DFT results

compound	space group	system	method	remark	result	experiment
umangite (Cu3Se2)	-	+2% biaxial strain in the (001) plane	DFT-PBE	-	density of states within about 0.2 eV of the Fermi energy 0.851 states/eV per atom; strain-induced change in total energy 3.396 meV per atom; mean biaxial stress (tension positive) 1.474 GPa	-
praseodymium(III) nitride	Fm-3m	-	DFT-r2SCAN	-	total magnetic moment per atom 0.97 μB/atom	-
Sn2Si5Ge7	Imm2	Imm2 order with 48% unlike pairs	DFT-PBEsol	-	ΔE relative to the Imm2 ordered structure (29% unlike pairs) -5.662 meV per atom	-
In3Sb	Pmm2	-2.4% biaxial strain in the (100) plane	DFT (LDA)	-	mean atomic volume 24.5 A^3/atom	-
ZrSn3S7Se	-	sheet	PET-OMat-S (machine-learned potential)	-	average in-plane Young's modulus Y2D 55.85 N/m	-
HfCo2Si2	I4/mmm	-	r2SCAN+rVV10	-	density of states within about 0.2 eV of the Fermi energy 0.427 states/eV per atom	-
BaPd2P2	P4/mmm	-	DFT-PBEsol	-	cell parameter a 4.220 angstrom; lattice parameter c 5.612 angstrom; mass density 6.849 g/cm³; ⟨dNN⟩ 2.616 angstrom; d_min(Pd–any atom) 2.431 angstrom	a = 4.256, c = 5.647 Å (CeMg2Si2 type, powder)
Cs2KLiCl4	P4mm	-	DFT-PBEsol	-	conduction-band effective mass 0.52 mₑ	-
MgTiO3	P4mm	-	SCAN	doubtful	conduction-band effective mass 1.03 mₑ	-
SiO2	P6222	-	DFT-PBE	-	cell parameter a 5.107 angstrom; lattice parameter c 5.588 angstrom; mass density 2.372 g/cm³; ⟨dNN⟩ 1.623 angstrom	a = 4.999, c = 5.459 Å (β-quartz), density = 2.533 g/cm³ (β-quartz)
Ir2PtNiSi4	Pm	-	DFT-PBEsol	-	formation energy from the elements -0.73 eV/atom	-
CaAl2	Fd-3m	on the lattice of CaIr2	DFT-PBEsol	-	density of states within about 0.2 eV of the Fermi energy 0.447 states/eV per atom	-
AlB7As8	Imm2	-	PET-MAD-S 1.6+D3(BJ) (machine-learned potential)	without LO-TO splitting	top zone-centre optical mode 1006 1/cm	-
Y3Sc2InN6	P3m1	-	DFT-PBEsol	-	computed min. direct gap 1.035 eV	-
Sr3TiMoO7	I4mm	+3% biaxial strain in the (100) plane	PET-OMat-S (machine-learned potential)	-	strain-induced change in total energy 17.68 meV per atom; mean biaxial stress (tension positive) 6.673 GPa	-
ordered In0.25Sc0.25Al0.5N	P3m1	at 3 GPa	DFT-PBE	-	volume change -1.853 %	-
ZrSnTe4	P2/m	-	PBE+D3(BJ)	-	shortest Te–neighbor distance in the first coordination shell 2.889 angstrom; longest Te–neighbour distance in the first coordination sphere 3.052 angstrom	-
Sc2InAlN4	Cmmm	-	DFT-PBE	-	cell parameter a 6.329 angstrom; b-axis length 8.995 angstrom; lattice parameter c 3.143 angstrom; mass density 5.341 g/cm³; ⟨dNN⟩ 2.184 angstrom	-
HfZrVS6	P3m1	on the lattice of HfZrVSe6	DFT (LDA)	-	density of states within about 0.2 eV of the Fermi energy 0.347 states/eV per atom; spin polarization ratio near the Fermi energy 91.39 %; maximum local spin moment 1.119 μ_B	-
LaZrNO2	Pmma	-	DFT-PBE	doubtful: it includes the strain energy of another functional's geometry	formation energy from the elements -2.83 eV/atom	-
ordered AgSbS1.5Te1.5	Cm	-	DFT-PBEsol	-	mean atomic volume 27.5 A^3/atom	-
ordered SnSi0.5Ge1.5N4	Cm	-	DFT-PBEsol	-	computed bandgap 1.14 eV	-
RuNiCu2	P4/mmm	-	PET-OMat-S (machine-learned potential)	-	modulus of rigidity (Hill average) 52.70 GPa; Hill Young's modulus EH 142.9 GPa; C11 205.7 GPa; C12 160.3 GPa; C13 147.0 GPa; C33 181.1 GPa	-
InSbTe3	Amm2	-	DFT-PBE	-	formation energy from the elements -0.16 eV/atom	-
FeI2	-	sheet, +2.4% biaxial strain in its plane	RPBE	-	total magnetic moment per atom 1.33 μB/atom	-
Cd2SSe	R3m	-	DFT-PBE	doubtful	average high-frequency dielectric constant 7.622; polarization-averaged long-wavelength refractive index 2.761	Cd2SSe (alloy, P63mc): refractive index = 2.35 (film, transmission)
ditantalum pentoxide	I4/mmm	at 5 GPa	DFT-PBE	-	computed min. direct gap 1.842 eV	Ta2O5 (Amm2) at ambient pressure: band gap = 4.0 eV (powder, diffuse reflectance)
TaV2N3	P-6m2	-	PET-OMat-S (machine-learned potential)	-	C44 201.3 GPa; VRH Poisson's ratio 0.218; speed of sound (longitudinal, polycrystalline) 8.271 km/s; polycrystalline shear wave velocity 4.965 km/s; Debye temperature ΘD from the average sound velocity 773.4 K	-
Ga2ScAlO6	P4/mmm	-	MACE-MPA-0 (machine-learned potential)	-	formation energy from the elements -1.70 eV/atom	-
CSi2	P-3m1	+1.5% uniaxial strain along [11-20]	SCAN	-	computed bandgap 0.00 eV	-
ordered Mg2SbBr0.5Cl0.5	P2/m	-	DFT-PBE	doubtful: the cells may differ in a second way, such as a distortion that only some of them made, so their differences needn't come from the stated change	computed bandgap 1.12 eV	-
Pb5Ge7	C2	on the lattice of Sn5Ge7	DFT-r2SCAN	-	density of states within about 0.4 eV of the Fermi energy 0.447 states/eV per atom	-